Calculated properties

B3LYP run on MgZn2O3 [I-4m2], +4.5% uniaxial strain along [001] finished: theoretical Eg^dir = 3.513 eV [observed: MgZn2O3 (alloy, P63mc): band gap = 3.99 eV (film, optical transmission)]